formula  symmetry  case  lab value  method  remark  result
intermetallic VMo5  Cmmm, orthorhombic  -  -  DFT (PBEsol)  -  resistivity at 300 K 5.3 μΩ cm
NaBe4P3  R-3m  -  -  DFT (r2SCAN)  -  volume 14.4 Å³/atom
RhIn  P63/mmc  on the lattice of PdIn  -  DFT (r2SCAN)  -  mean distance to the nearest neighbour 2.742 Å; mean distance from the Rh site to its 8 nearest neighbours 2.760 Å
3R-NbSe2  R3m, rhombohedral  biaxial ε_∥ = +0.5%, (0001) plane  -  r2SCAN+D3(BJ)  -  strain normal to the (0001) plane -0.213 %
beryllium magnesium zinc sulfide BeMg2ZnS4  P-42m, tetragonal  -  -  DFT-LDA  -  longitudinal speed of sound in a polycrystal 6.415 km/s; transverse speed of sound in a polycrystal 3.230 km/s; elastic Debye temperature 405.6 K
beta-cristobalite SiO2  I-42d, tetragonal  +1% strain applied along the [110] axis  unstrained SiO2 (P3121): volume = 12.58 Å³/atom (diffraction)  PET-MAD-S 1.6+D3(BJ) (machine-learned potential)  -  volume 14.7 Å³/atom
Hf5GeN8  R-3m, rhombohedral  -  -  DFT (PBEsol)  -  formation energy -1.32 eV/atom
beta-Cr2N  -  -  volume = 9.97 Å³/atom (diffraction)  hybrid DFT (HSE06)  -  volume 9.2 Å³/atom
indium iron chloride InFeCl6  P-1, triclinic  -  -  DFT (r2SCAN)  doubtful: the result may have an error that comes from the set-up or the analysis  largest spin moment on one atom 4.020 μB
bismuth aluminum gallium oxide Bi4Al3GaO12  P-1, triclinic  -  -  r2SCAN+rVV10  -  hole mass (harmonic mean over directions) 1.725 m_e
titanium vanadium germanide TiVGe  I4/mmm, tetragonal  -  -  DFT (PBEsol)  -  density of states within about 0.2 eV of the Fermi level 0.565 states/eV per atom; shear modulus (Hill average) 63.72 GPa; Young's modulus (Hill average) 169.2 GPa; elastic constant C11 198.1 GPa; elastic constant C12 176.3 GPa; elastic constant C13 100.0 GPa
Ca2SbPtN2  Pmmm, orthorhombic  -  -  mBEEF  -  volume 18.5 Å³/atom
intermetallic Hf2RuZn  Fm-3m, cubic  -  -  DFT-LDA  -  density of states within about 0.2 eV of the Fermi level 0.550 states/eV per atom; mean Fermi velocity 4.425 10⁵ m/s
RbBiSTe  R3m, rhombohedral  -  -  DD-RSH-CAM  -  computed band gap 2.06 eV
intermetallic WMoRu3Ag3  Amm2, orthorhombic  fixed WMoRu3Ir3 cell  -  DFT (r2SCAN)  -  resistivity at 300 K 34.9 μΩ cm
La2AsBi  R-3m, rhombohedral  -  -  DFT (r2SCAN)  -  volume 33.2 Å³/atom
InB4PSb2As2  P1  -  -  r2SCAN+rVV10  doubtful  electron effective mass 0.38 m_e
mercury indium gallium telluride HgInGaTe4  I-4, tetragonal  -  -  hybrid DFT (HSE06)  -  volume 34.1 Å³/atom
cadmium mercury telluride Cd5HgTe6  P31m, trigonal  -  -  PET-OMat-S (machine-learned potential)  -  formation energy -0.41 eV/atom
epsilon1-Cu3Ge  Pmmn  +1.5% biaxial strain in the (001) plane, other dimensions held  -  DFT (r2SCAN)  -  density of states within about 0.2 eV of the Fermi level 0.264 states/eV per atom; energy relative to the unstrained cell 5.146 meV/atom; mean in-plane stress, positive in tension 4.326 GPa
B2 TiCo  Pm-3m, cubic  under +6.75% shear between [001] and [110]  -  MEAM (force field)  without LO-TO splitting  highest zone-center phonon 339 cm-1
Al5P4Sb  I-4  -3% biaxial strain in the (001) plane  -  DFT (PBEsol)  -  volume 21.3 Å³/atom
cesium strontium magnesium sulfide Cs2SrMg2S4  C2/m, monoclinic  biaxial ε_∥ = -0.8%, (001) plane  -  DFT (r2SCAN)  -  volume 29.5 Å³/atom
molybdenum tungsten nitride Mo3WN4  P-6m2, hexagonal  -1.6% strain applied along the [11-20] axis  -  revTPSS  -  density of states within about 0.2 eV of the Fermi level 0.500 states/eV per atom
anatase HfO2  -  -2% strain applied along the [001] axis  unstrained HfO2 (phase not stated): smallest direct gap = 5.9 eV  WC  -  computed smallest direct gap 4.666 eV
rock-salt RbI  Fm-3m  -  shear modulus = 4.9 GPa (polycrystal, 298 K), Young's modulus = 13.04 GPa (NaCl structure, polycrystal, 298 K, Voigt-Reuss-Hill average of single-crystal constants, from single-crystal elastic constants), C11 = 26.5 GPa (cubic, single crystal, 260 K), C12 = 3.4 GPa, C44 = 2.81 GPa (single crystal, 240 K), Poisson's ratio = 0.304 (rock salt, 295 K, Hill average of measured single-crystal constants, ultrasonic pulse)  DFT (PBEsol)  -  shear modulus (Hill average) 5.26 GPa; Young's modulus (Hill average) 13.62 GPa; elastic constant C11 27.36 GPa; elastic constant C12 2.91 GPa; elastic constant C44 2.75 GPa; Poisson's ratio (Hill average) 0.295
indium gallium aluminum antimonide In2GaAl2Sb5  Imm2, orthorhombic  -  -  r2SCAN+SOC  -  formation energy -0.24 eV/atom
lithium gallium oxide Li5GaO4  P2/m, monoclinic  -  -  DFT (PBEsol)  -  static dielectric constant 15.0
magnesium tin mercury sulfide MgSn2HgS4  P2/m, monoclinic  -  -  DFT (r2SCAN)  -  density of states within about 0.2 eV of the Fermi level 0.186 states/eV per atom; shear modulus (Hill average) 16.40 GPa; Young's modulus (Hill average) 45.45 GPa; Poisson's ratio (Hill average) 0.386; longitudinal speed of sound in a polycrystal 3.976 km/s; transverse speed of sound in a polycrystal 1.715 km/s
RbTaOI3Br  P1  -  -  DFT (PBEsol)  doubtful: it includes the strain energy of another functional's geometry  energy of mixing from RbTaOBr4 and RbTaOI4 in the C2 structure -0.643 meV/atom
gold indium gallium telluride Au2InGaTe4  I-42m, tetragonal  -  -  DFT (r2SCAN)  -  lowest optical phonon at the zone centre (negative if imaginary) 11.17 cm⁻¹
W3MoS2Se6  P3m1, trigonal  biaxial ε_∥ = -0.75%, (0001) plane  -  rVV10  -  volume 20.4 Å³/atom